{"compound": "GaGeS3", "space_group": "P-31m, No. 162", "method": "rev-vdW-DF2", "volume [Å³ per atom]": 20.8}
{"compound": "InScO3", "space_group": "R3m, No. 160", "method": "B3LYP", "calculated band gap [eV]": 4.12}
{"compound": "Ba2CaNbS6", "space_group": "C2/m, No. 12", "method": "r2SCAN", "density [g/cm³]": 3.849, "mean distance to the nearest neighbour [Å]": 2.611, "lattice constant a [Å]": 12.36, "lattice constant b [Å]": 6.859, "lattice constant c [Å]": 7.459, "β of the conventional cell [°]": 125.0}
{"compound": "Co2NiCu", "space_group": "P2_1/m, No. 11", "system": "+3% [100] uniaxial strain", "method": "HSE06", "remark": "doubtful: the run may have ended in a false, metastable or unconverged electronic or spin state", "magnetic moment [μB per atom]": 1.18}
{"compound": "ordered In0.75Ga0.25As", "space_group": "Amm2, No. 38", "method": "vdW-DF3-opt1", "volume [Å³ per atom]": 28.6}
{"compound": "C6F4S4", "space_group": "P2_1/c, No. 14", "method": "rVV10", "lowest optical phonon at the zone centre (negative if imaginary) [cm⁻¹]": 38.98}
{"compound": "tetragonal SrSnO3", "space_group": "I4/mcm, No. 140", "system": "-3.6% [110] uniaxial strain", "method": "rigid-ion Morse (force field)", "volume [Å³ per atom]": 13.1, "observed": "unstrained SrSnO3 (Pnma): volume 13.07 Å³/atom (diffraction)"}
{"compound": "ZrNH", "space_group": "P4_222, No. 93", "method": "PBEsol", "formation energy [eV per atom]": -1.01}
{"compound": "Pt5Ga3", "space_group": "Pbam", "system": "-3% uniaxial strain along [001]", "method": "PBEsol", "volume [Å³ per atom]": 14.6, "observed": "unstrained Pt5Ga3 (Cmmm): volume 14.74 Å³/atom (diffraction)"}
{"compound": "BeTiIrAl", "space_group": "F-43m, No. 216", "method": "B1WC", "remark": "without LO-TO splitting", "highest zone-center phonon [cm⁻¹]": 411}
{"compound": "MgHgBeS3", "space_group": "P3m1", "method": "PET-OMAD-S+D3(BJ) (machine-learned potential)", "elastic constant C44 [GPa]": 17.74, "Poisson's ratio (Hill average)": 0.365, "longitudinal speed of sound in a polycrystal [km/s]": 4.541, "transverse speed of sound in a polycrystal [km/s]": 2.096, "elastic Debye temperature [K]": 259.8}
{"compound": "CBr3F", "space_group": "Pnma, No. 62", "method": "PET-OMAD-S+D3(BJ) (machine-learned potential)", "remark": "without LO-TO splitting", "highest zone-center phonon [cm⁻¹]": 1049}
{"compound": "Sr2YFeO6", "space_group": "Fm-3m", "method": "r2SCAN", "bulk modulus [GPa]": 155}
{"compound": "CrCu5P", "space_group": "P4/mmm, No. 123", "method": "r2SCAN", "remark": "not the ground state; doubtful: it includes the strain energy of another functional's geometry", "formation energy [eV per atom]": 0.12}
{"compound": "Ge3S2Te4", "space_group": "P3m1, No. 156", "method": "r2SCAN+rVV10", "lattice constant a [Å]": 3.667, "lattice constant c [Å]": 19.61, "density [g/cm³]": 5.761, "mean distance to the nearest neighbour [Å]": 2.656, "shortest distance from Ge to its first shell of neighbours [Å]": 2.490, "longest distance from Ge to its first shell of neighbours [Å]": 2.784}
{"compound": "Co2AuCuSn4", "space_group": "P-3m1, No. 164", "method": "PET-OMat-S (machine-learned potential)", "formation energy [eV per atom]": -0.09}
{"compound": "CaCuO2", "space_group": "Cmmm, No. 65", "system": "+1.5% (010) biaxial strain", "method": "r2SCAN", "volume [Å³ per atom]": 12.0}
{"compound": "SiBr4", "space_group": "I-43m, No. 217", "method": "PET-MAD-S 1.6+D3(BJ) (machine-learned potential)", "volume [Å³ per atom]": 38.1, "observed": "SiBr4 (P21/c): volume 33.91 Å³/atom (147 K, diffraction)"}
{"compound": "WPt3", "space_group": "R-3m, No. 166", "method": "PBEsol", "elastic constant C33 [GPa]": 508.6, "elastic constant C44 [GPa]": 80.85, "Poisson's ratio (Hill average)": 0.370, "longitudinal speed of sound in a polycrystal [km/s]": 4.372, "transverse speed of sound in a polycrystal [km/s]": 1.984, "elastic Debye temperature [K]": 269.3}
{"compound": "Mo3Mg", "space_group": "Pm-3n, No. 223", "method": "HSE06", "Poisson's ratio (Hill average)": 0.354, "longitudinal speed of sound in a polycrystal [km/s]": 6.006, "transverse speed of sound in a polycrystal [km/s]": 2.856, "elastic Debye temperature [K]": 383.2}
{"compound": "SnTiS3Te", "space_group": "P3m1, No. 156", "method": "r2SCAN-L", "density of states within about 0.2 eV of the Fermi level [states/eV per atom]": 0.561}
{"compound": "CuBi2S4", "space_group": "C2/m, No. 12", "method": "PBEsol", "volume [Å³ per atom]": 21.5}
{"compound": "Au3TaTe4", "space_group": "P-42m, No. 111", "method": "optB88-vdW", "density of states within about 0.2 eV of the Fermi level [states/eV per atom]": 0.124}
{"compound": "NaCaLuH6", "space_group": "P-6, No. 174", "system": "+1.6% (11-20) biaxial strain", "method": "r2SCAN", "volume [Å³ per atom]": 11.0}